DFT results

Crystal  Space group  Functional  Result  experimental value
ZnIn2S4  P3m1  r²SCAN+rVV10  calculated E_P at the smallest direct gap 0.85 eV  -
KHgScS3  #11  r²SCAN+rVV10  net magnetization 0.00 μ_B/atom  -
CsAuTe  #51  r2SCAN meta-GGA  atomic volume 41.0 Å3/atom  volume = 39.55 Å³/atom (diffraction)
LaThB2N2  #11  r2SCAN meta-GGA  atomic volume 13.8 Å3/atom  -
BiO(HCO2)  P21/m  r²SCAN+D4  calculated E_gap 3.30 eV  -
PaO(IO4)  #4  r2SCAN meta-GGA  atomic volume 13.8 Å3/atom  -
Y2Ni2In  Cmmm  r2SCAN meta-GGA  phonon-limited resistivity at 300 K along the most conductive direction (r2SCAN) 11.84 uOhm cm  -
AgScS2  #109  r2SCAN meta-GGA  calculated minimum direct energy gap 1.69 eV  -
Y2Ti3MoO12  #2  HSE06 hybrid DFT  calculated minimum direct energy gap 3.55 eV  -
LaBiS  #129  r2SCAN meta-GGA  atomic volume 28.2 Å3/atom  -
Pb2HfO4  #14  r2SCAN meta-GGA  ΔE_f -2.29 eV/atom  -
FePd3H  #221  r2SCAN meta-GGA  atomic volume 12.1 Å3/atom  -